First-principles data

BLYP run on tetragonal ZnNa2Ge2Se6 (space group I4/mcm) finished: lattice parameter a = 8.229 angstrom, c = 19.605 angstrom [observed: a = 7.757, c = 18.734 Å (293 K, diffraction)]
r²SCANh run on orthorhombic Sn4Ba8S15 (space group Pca2_1) finished: lattice parameter a = 28.895 angstrom, lattice parameter b = 8.606 angstrom, c = 25.549 angstrom
BEEF-vdW run on tetragonal lanthanum copper oxyselenide (space group P4/nmm) finished: lattice parameter a = 4.102 angstrom, c = 8.914 angstrom [observed: a = 4.067, c = 8.797 Å (powder, X-ray diffraction)]
DFT-r2SCAN run on tetragonal Ga4Pb4GeS12 (space group P-42_1c) finished: lattice parameter a = 12.801 angstrom, c = 6.202 angstrom [observed: a = 12.673, c = 6.128 Å (tetragonal)]